According to SevenNet-0 (machine-learned potential), Ca2LaGeN (#123) has a stiffness matrix element C44 of 34.42 GPa, a ν_H of 0.249, a longitudinal sound velocity v_l (polycrystalline) of 4.865 km s⁻¹, a v_t (polycrystal) of 2.813 km s⁻¹ and a Debye temperature from elastic constants of 325.6 K.
At the DFT-PBEsol level, TiGeO4 (#4) (2/2 superlattice) shows a calculated band gap of 4.0 eV.
At the SevenNet-l3i5 (machine-learned potential) level, Mg2YLuAu4Zn4 (#10) (1/1 superlattice) shows a bulk modulus B of 81 GPa.
According to TM, TaSi2 (Pnma) (remark: doubtful: it includes the strain energy of another functional's geometry) has a heat of formation of -0.5 eV/atom. Measurements on TaSi2 (P6222) find a formation enthalpy of -119.2 kJ/mol (298 K).
According to DFT-PBEsol, Hf2OsIn3 (#194) has a mean atomic volume of 19 Å³ per atom.
At the DFT-PBEsol level, Ti (P6/mmm) shows a D(E) averaged from about 0.4 eV below to about 0.4 eV above E_F of 1.146 states/eV per atom.
At the optB88-vdW level, CdI2-type tin diselenide shows a calculated band gap of 0.7 eV. In the lab, it shows a band gap of 1.2 eV (300 K, optical absorption).
According to rev-vdW-DF2, ordered TlAgSe0.5S0.5 (#99) (1/1 superlattice) has an optical transition energy (median) of 2.491 eV.
According to DFT-PBEsol, Nb4Mn3Fe (Pmmm) has a heat of formation of -0.1 eV/atom.
At the DFT-PBEsol level, U2AsPS2 (#129) (2/2 superlattice) shows a D(E) averaged from about 0.4 eV below to about 0.4 eV above E_F of 1.585 states/eV per atom, a spin polarization near the Fermi level of 64.55 % and a maximum local spin moment of 1.798 Bohr magnetons.
At the SevenNet-0 (machine-learned potential) level, USbSe (P4/nmm) shows a heat of formation of -0.8 eV/atom.
At the DFT-PBEsol level, CoPdSi2 (#31) (2/2 superlattice) shows a heat of formation of -0.6 eV/atom.